DFT results

- cubic U4N7 (Fd-3m): r²SCAN+rVV10 volume 13 A^3/atom
- LiHgZn2AlS5 (P1): r²SCAN+rVV10 density 4.27 g/cm^3, ΔE vs. competing phases 22 meV per atom, cohesive energy of the solid 3.48 eV/atom
- orthorhombic Nb2Si (Pnma): r²SCAN density 7.18 g/cm^3, ΔE vs. competing phases 10 meV per atom, cohesive energy of the solid 6.49 eV/atom, total DOS at the Fermi energy 0.35 per eV per atom
- trigonal Ga3Rh2Mn (P-3m1), neutral manganese-site vacancy (VMn): r²SCAN change in total supercell magnetisation on introducing a vacancy 4.19 Bohr magnetons
- half-Heusler TiRhSb (F-43m): r²SCAN shear modulus G 62 GPa, E 164 GPa
- RbMn6Ge2 (P4/mmm): r²SCAN volume 21 A^3/atom
- rhombohedral SnSe (R3m): r²SCAN+rVV10 volume 27 A^3/atom [experiment: SnSe (Fm-3m): volume 27.27 Å³/atom (diffraction)]
- NaCl-type NdSb, (100) surface plane: r²SCAN+rVV10 γ_surf 0.7 J/m²
- tetragonal Mo8N5 (P-4m2): r²SCAN ΔE_f -0.3 eV/atom
- Rh8CdZn7Sb8 (Fm-3m): r²SCAN+rVV10 ΔE_f -0.4 eV/atom
- monoclinic In25Zn2Ni12Na (P2): r²SCAN volume 19 A^3/atom
- SrMnSiO5 (C2/c): r²SCAN calculated band-gap energy 1.7 eV